First-principles data

Compound & Space group & Case & Theory & Remark & Result & experiment \\
\hline
Eu2Cu12Zn3Ga2 & R-3m & - & PBE+U & - & net magnetic moment μ 0.8 μB/atom & - \\
Sn2Si2CGe3 & R3m & under 3 GPa pressure & PBEsol & - & volume 21 Å³/atom & - \\
TaW2O8 & Amm2 & +1.6% uniaxial strain parallel to [010] & PBE & - & density of states within about 0.4 eV of the Fermi energy 0.191 states/eV per atom & - \\
WReS2Se2 & R3m & - & LDA & - & calculated Eg 0.0 eV & - \\
HfOS & F-43m & - & HSE06 & - & calculated Eg (direct) 2.295 eV & - \\
Hg4Zn4S3Te5 & P3m1 & - & Stillinger-Weber (force field) & - & volume 27 Å³/atom & - \\
LiNi6Al6 & P6/mmm & - & PBE & - & volume 13 Å³/atom & - \\
HfTi3O8 & C2/m & +1.5% biaxial strain in the (100) plane & PBEsol & - & strain energy 4.760 meV atom⁻¹; average in-plane normal stress (+ tensile, − compressive) 4.886 GPa & - \\
zinc-blende GaN & F-43m & - & GFN1-xTB (tight binding) & - & GH 54.47 GPa; VRH-averaged elastic modulus E 137.7 GPa; C11 147.4 GPa; C12 72.34 GPa; C44 69.88 GPa; Poisson's ratio νH in the Hill approximation 0.264 & C11 285 GPa (4.7 K, picosecond acoustics); GaN (F-43m): Young's modulus 293 GPa (film, Berkovich nanoindentation), C12 149 GPa (film, 515 nm, 295 K, surface Brillouin scattering), C44 157.7 GPa (film, 515 nm, 295 K, surface Brillouin scattering); GaN (P63mc): shear modulus 120 GPa (isotropic average); GaN (wurtzite, P63mc): Poisson's ratio 0.23 \\
ZrMoS4 & - & sheet, under an in-plane biaxial strain of +2.4% & PBEsol & - & ionisation energy 6.2 eV & - \\
Zr4CN3 & Cmmm & +0.75% biaxial strain in the (001) plane & LDA & - & calculated Eg 0.0 eV & - \\
Ba3HfTi2O9 & Pmm2 & +0.8% uniaxial strain parallel to [010] & r²SCAN & - & strain energy 0.608 meV atom⁻¹; uniaxial stress (tension positive) 1.986 GPa & - \\
ordered Ge0.5Si2.5N4 & I-4 & - & PBEsol & doubtful: it includes the strain energy of another functional's geometry & E_f -1.1 eV per atom & - \\
TaNbMo2Ni12 & Pmm2 & biaxial ε∥ = -2.25%, (001) plane & MACE-MPA-0 (machine-learned potential) & - & volume 12 Å³/atom & - \\
Hf2SnSiO8 & I-4m2 & +2.4% uniaxial strain along [110] & PET-OMAD-S (machine-learned potential) & - & strain energy 2.733 meV atom⁻¹; uniaxial stress (tension positive) 3.130 GPa & - \\
TaGe2 & P6222 & - & PBEsol & - & density of states within about 0.2 eV of the Fermi energy 0.367 states/eV per atom & - \\
YRu3SnSi & P-6m2 & biaxial ε∥ = +1.2%, (0001) plane & RPBE & - & net magnetic moment μ 0.1 μB/atom & - \\
ordered Si0.5Ge0.5C7 & Imm2 & - & PET-MAD-S 1.6 (machine-learned potential) & - & volume 7 Å³/atom & - \\
Ga4Al3As6Sb & I-4m2 & - & r²SCAN & doubtful: it includes the strain energy of another functional's geometry & E_f -0.5 eV per atom & - \\
ordered W0.75Mo0.25O3 & P4 & -3% uniaxial deformation along [001], cell otherwise fixed & PBE & - & average nearest-neighbor distance ⟨dNN⟩ 1.837 Å; shortest Mo nearest-neighbour distance 1.740 Å; maximum first-shell bond length around molybdenum 1.907 Å & - \\
FeCoMnNi & Pmmm & - & PBEsol & not the ground state & density of states within about 0.2 eV of the Fermi energy 1.417 states/eV per atom; Fermi-surface average of vF 2.509 10⁵ m/s; near-EF spin polarization 36.89 %; maximum local spin moment 1.778 μB & - \\
Al8BC5 & R-3m & - & PBEsol & - & volume 12 Å³/atom & - \\
NiY2O4 & I4/mmm & - & r²SCAN & - & mass per unit volume 5.964 g/cc; average nearest-neighbor distance ⟨dNN⟩ 2.032 Å; cell parameter a 3.773 Å; c lattice constant 11.76 Å; average of the 6 shortest interatomic distances from the Ni site 1.969 Å & - \\
ThRu2Sn2 & I4/mmm & - & PBEsol & - & bulk elastic modulus 141 GPa & - \\
Hf3TiS8 & P-4m2 & - & PBE & - & calculated Eg (direct) 0.372 eV & - \\
RbSbF6 & R-3 & biaxial ε∥ = -1.2%, (10-10) plane & PBEsol & - & average electron effective mass 0.84 m0 & - \\
ellisite (Tl3AsS3) & - & - & rSCAN & - & calculated Eg (direct) 1.349 eV & - \\
In2GaN3 & Cm & +2.4% uniaxial strain parallel to [001] & r²SCAN+D4 & - & calculated Eg (direct) 0.272 eV & - \\
TiW & Cmmm & -3% biaxial strain in (001), no Poisson relaxation & MACE-MPA-0 (machine-learned potential) & - & frequency of the lowest Γ-point optical mode (negative values denote imaginary frequencies) 146.7 cm⁻¹ & - \\
ZnHgSeTe & Pmm2 & biaxial ε∥ = -0.5%, (100) plane & Stillinger-Weber (force field) & - & frequency of the lowest Γ-point optical mode (negative values denote imaginary frequencies) 79.09 cm⁻¹ & - \\
InGaAlN3 & P3m1 & - & SevenNet-l3i5 (machine-learned potential) & - & C44 60.76 GPa & - \\
ordered Sn0.625Si0.375 & P3m1 & - & PBEsol & - & mass per unit volume 4.930 g/cc; average nearest-neighbor distance ⟨dNN⟩ 2.585 Å; cell parameter a 4.297 Å; c lattice constant 14.28 Å; average of the 4 shortest interatomic distances from the Sn site 2.727 Å & - \\